K2S5Si3Sr8 (space group Fmm2), under 0.5 GPa pressure / r²SCAN (remark: doubtful: the average over energy may be far from the value at the Fermi level itself, and can even change the other way) / D(E) averaged from about 0.4 eV below to about 0.4 eV above EF 0.468 states/eV per atom
Ge2SbScTe5 (space group P3m1) / HSEsol / computed minimum direct band gap 0.665 eV
In2N5Sc2Y (space group P1) / GGA-PBE / CBM effective mass 0.47 m_e
α-Zr (space group P63/mmc) / GGA-PBE / in-plane ρ0 × λ (⊥ c) 15.08 10⁻¹⁶ Ω m² / ρλ along the c-axis 9.569 10⁻¹⁶ Ω m²
ZrZn3 (space group Pm-3m) / GGA-PBE / ΔEf -0.26 eV/atom
HfOTe (space group P3m1) / r²SCAN+rVV10 / D(E) averaged from about 0.2 eV below to about 0.2 eV above EF 0.148 states/eV per atom
Ir2NiSi6 (space group I4/mmm) / GGA-PBEsol / ΔEf -0.55 eV/atom
WMoCuAl5 (space group P4/mmm), +0.8% biaxial strain in the (001) plane / GGA-PBE (remark: doubtful) / (001) out-of-plane strain -0.373 %
4H-zinc monosulfide / MACE-MPA-0+D3(BJ) (machine-learned potential) / volume 19.5 Å³ per atom; vs measured: volume 19.81 Å³/atom (4-layer polytype, diffraction)
MoSTe (space group P3m1), +0.5% biaxial strain in the (0001) plane / PBE+rVV10L / D(E) averaged from about 0.4 eV below to about 0.4 eV above EF 0.119 states/eV per atom
Al3AsP2 (space group I-4m2) / PET-OMat-S (machine-learned potential) (remark: without LO-TO splitting) / highest phonon wavenumber at q = 0 (without LO–TO splitting) 432 cm^-1
CsCl-type rubidium iodide, biaxial ε∥ = -2%, (001) plane / r²SCAN / strain energy per atom 4.286 meV/atom / avg. in-plane stress (+ = tension) -0.726 GPa
HfSi3O8 (space group C2) / GGA-PBEsol / D_calc 3.009 g/cm^3 / average nearest-neighbor distance 1.647 Å / cell parameter a 7.498 Å / unit-cell parameter b 7.629 Å / c 7.539 Å / conventional-cell β 90.04 deg
Cu7InO4 (space group C2/m) / GGA-PBEsol / volume 13.9 Å³ per atom
ordered Zr0.5Ti0.5Ir2 (space group F-43m), under 15 GPa pressure / BLYP / D(E) averaged from about 0.2 eV below to about 0.2 eV above EF 1.046 states/eV per atom
AlBi2O6Ru (space group P4/mmm) / GGA-PBEsol / D(E) averaged from about 0.2 eV below to about 0.2 eV above EF 0.361 states/eV per atom
CsCl-type CdSc / SevenNet-l3i5 (machine-learned potential) / bulk modulus 61 GPa
Sr2ZrTaO6 (space group P4/mmm), on the lattice of Ba2ZrTaO6 / GGA-PBEsol / D(E) averaged from about 0.2 eV below to about 0.2 eV above EF 0.195 states/eV per atom
O6SnSr2Zr (space group I4/m), biaxial ε∥ = +2.25%, (001) plane / r²SCAN / volume 14.1 Å³ per atom
GaLu3O6 (space group R3) / GGA-PBEsol (remark: doubtful) / hole effective mass mh* harmonically averaged over directions 3.175 m_e
W3MoSe8 (space group Pmm2), -1.5% biaxial strain in the (010) plane / PBE+D3(BJ) / hole effective mass mh* harmonically averaged over directions 0.962 m_e / strain energy per atom 6.950 meV/atom / avg. in-plane stress (+ = tension) -3.673 GPa
CuFeNi2 (space group R3m) / EAM (force field) (remark: without LO-TO splitting) / highest phonon wavenumber at q = 0 (without LO–TO splitting) 299 cm^-1
TaNbN2 (space group P-6) / MACE-MPA-0 (machine-learned potential) / VRH shear modulus G 95.55 GPa / E_VRH 263.0 GPa / second-order elastic constant C11 468.4 GPa / second-order elastic constant C12 312.6 GPa / second-order elastic constant C13 263.5 GPa / second-order elastic constant C33 573.3 GPa
Ni3AgIn2 (space group I4mm) / GGA-PBE (remark: doubtful: it includes the strain energy of another functional's geometry) / ΔEf 0.06 eV/atom